First-principles data

Q: What does r2SCAN give for the (11-20) facet of AsEuISr (R3m, #160) (film thickness 8.9 Å) (remark: doubtful: it includes the strain energy of another functional's geometry)?
A: The surface formation energy is 0.7 J/m^2.

Q: What does RPBE give for CGeSn₂ (R3m, #160)?
A: The D(E) averaged from about 0.2 eV below to about 0.2 eV above EF is 0.185 states/eV per atom and the average vF is 4.446 10⁵ m/s.

Task: estimate the PBE result for the (10-10) facet of 4H-elemental silver (P6₃/mmc, #194) (film thickness 7.6 Å) (remark: doubtful).
Answer: D(E) averaged from about 0.2 eV below to about 0.2 eV above EF 0.312 states/eV per atom

Q: What does LDA give for CHf₄N₃ (C2/m, #12)?
A: The D(E) averaged from about 0.4 eV below to about 0.4 eV above EF is 0.254 states/eV per atom.

Q: What does PBEsol give for SnGe2CSi8 (P1)?
A: The enthalpy of formation is 0.2 eV/atom.

Task: estimate the PET-OMAD-S+D3(BJ) (machine-learned potential) result for Ga substituting for Al (site 1 of 3) in InAlPAs (P3m1) (1 in 9).
Answer: substitutional energy 0.2 eV

Task: estimate the r²SCAN+D3(BJ) result for a neutral Ti interstitial in ZrTiSe4 (P2/m) (24-atom cell).
Answer: D(E) averaged from about 0.4 eV below to about 0.4 eV above EF 0.406 states/eV per atom

Q: What does HSE06@PBE give for a Zr dopant on a Hf site in ferroelectric orthorhombic hafnia (25% Zr doping)?
A: The theoretical maximum gap around the Fermi energy is 6.019 eV and the theoretical E_gap (HOMO-LUMO) is 6.019 eV.
Measurements on undoped HfO2 (phase not stated) find a band gap of 5.9 eV.

Q: What does r2SCAN give for a neutral Ni-on-As antisite defect (site 3 of 4) in As₄Co₃Ni₃P₂ (Cm, #8) (24 atoms/cell)?
A: The D(E) averaged from about 0.4 eV below to about 0.4 eV above EF is 0.535 states/eV per atom.

Q: What does PBEsol give for Co₂NbNi (P4/mmm, #123)?
A: The bulk modulus K is 250 GPa.

Task: estimate the PET-MAD-S 1.6 (machine-learned potential) result for the (1 0 0) facet of ordered Sn₀.₅Si₀.₅O₂ (Pmn2₁, #31) (film thickness 8.9 Å).
Answer: surface formation energy 1.4 J/m^2

Task: estimate the r2SCAN result for the (1 0 0) facet of Cu₄Ni (C2/m, #12) (film thickness 3.6 Å) (remark: doubtful).
Answer: D(E) averaged from about 0.2 eV below to about 0.2 eV above EF 0.603 states/eV per atom

Task: estimate the PET-OMat-S (machine-learned potential) result for the neutral As vacancy in AsB₅N₂P₂ (Cm, #8) (40-atom cell, chemical potentials of the pure elements).
Answer: E_f 2.4 eV

Task: estimate the PBE result for a Hg dopant on an Al site (next to 8 Al and 4 Ga) in ordered Ga₀.₂₅Al₀.₇₅ (Cmmm, #65) (1 out of 24) (remark: doubtful: it includes the strain energy of another functional's geometry).
Answer: substitutional energy 0.5 eV

Q: What does r2SCAN give for a Sr dopant on a Th site in Th₃Y (Pm-3m, #221) (1 out of 24)?
A: The D(E) averaged from about 0.4 eV below to about 0.4 eV above EF is 1.481 states/eV per atom.

Q: What does PBE give for the (0 1 0) facet of MoP₂Ti (Imm2, #44) (film thickness 6.6 Å)?
A: The electron work function is 4.4 eV.

Task: estimate the PBEsol result for HfSe₄V (P2₁/c, #14).
Answer: D(E) averaged from about 0.4 eV below to about 0.4 eV above EF 0.471 states/eV per atom, spin polarization ratio near the Fermi energy 66.32 % and maximum local spin moment 1.161 μB

Task: estimate the PBEsol result for the (100) surface of SnGeO4 (I-4m2) (7.8 Å film).
Answer: CBM depth below vacuum 5.2 eV

Task: estimate the LDA result for the (11-20) facet of IrRu (R-3m, #166) (film thickness 4.0 Å).
Answer: electron work function 4.7 eV

Q: What does PET-OMAD-S (machine-learned potential) give for C₅GePbSi₄Sn (Cm, #8)?
A: The Hill shear modulus is 78.56 GPa, the modulus of elasticity (Hill average) is 199.0 GPa, the maximum zone-centre phonon frequency ω_max of the modelled cell is 764.0 cm^-1, the Poisson's ratio (Voigt–Reuss–Hill average) is 0.267, the polycrystalline longitudinal elastic wave velocity vl is 6.560 km s⁻¹ and the transverse sound velocity vt of the polycrystalline aggregate is 3.701 km s⁻¹.

Task: estimate the WC result for the neutral Se vacancy in a sheet of GaSe (gallium(II) selenide) (supercell of 36 atoms, under selenium-rich conditions) (remark: doubtful: it includes the strain energy of another functional's geometry).
Answer: E_f 2.7 eV

Q: What does rev-vdW-DF2 give for an isolated sheet of NbSe₄W (C2/m, #12) (number of layers: 2)?
A: The D(E) averaged from about 0.2 eV below to about 0.2 eV above EF is 0.555 states/eV per atom.

Q: What does LDA (VWN) give for the (1 0 0) facet of Al₂Cu (C2/m, #12) (film thickness 20.1 Å)?
A: The D(E) averaged from about 0.2 eV below to about 0.2 eV above EF is 0.337 states/eV per atom.

Q: What does PBE give for the (1 1 0) facet of Al₃NiRu (I4mm, #107) (film thickness 8.7 Å)?
A: The ⟨dNN⟩ is 2.488 Å, the separation of the film's two opposite outermost atomic planes is 6.802 Å and the shortest interatomic distance d_min is 2.382 Å.

Q: What does PBE give for a Ga dopant on a Co site (4-fold site) in Co₃S₄ (tricobalt tetrasulfide) (I4₁/amd, #141) (1 out of 12)?
A: The unit-cell edge length a is 6.646 Å, the lattice parameter c is 9.375 Å, the average distance from the dopant site to its 4 nearest neighbors is 2.312 Å and the relative variation of the volume per atom is 3.364 %.

Task: estimate the PET-OMat-S (machine-learned potential) result for an As dopant on a Se site in MoSeTe (P-3m1, #164) (1 out of 8) (remark: doubtful: it includes the strain energy of another functional's geometry).
Answer: substitutional energy 1.2 eV

Task: estimate the r2SCAN result for neutral interstitial Ni in Ge₂NiPd (Pmn2₁, #31) (32 atoms/cell).
Answer: D(E) averaged from about 0.4 eV below to about 0.4 eV above EF 0.290 states/eV per atom

Q: What does PET-OMat-S (machine-learned potential) give for HfN₆Zr₅ (C2/m, #12)?
A: The bulk modulus K is 238 GPa.

Q: What does SCAN give for an isolated sheet of MoSSe (Imm2, #44) (number of layers: 2)?
A: The CBM depth below vacuum is 4.2 eV.

Task: estimate the LDA result for the (0 0 1) facet of N₃Ti₂Zr (Immm, #71) (film thickness 9.3 Å).
Answer: D(E) averaged from about 0.2 eV below to about 0.2 eV above EF 0.372 states/eV per atom

Q: What does PBEsol give for the (10-10) surface of NiAs-type NiBi (P63/mmc) (10.7 Å film)?
A: The electron work function is 4.2 eV.

Q: What does HSE06@PBE give for a sheet of γ-InSe (R3m) (1 layer)?
A: The theoretical energy gap is 2.3 eV.
As measured, InSe (layered, R3m) has a band gap of 1.25 eV (few layers, 300 K, photocurrent spectroscopy).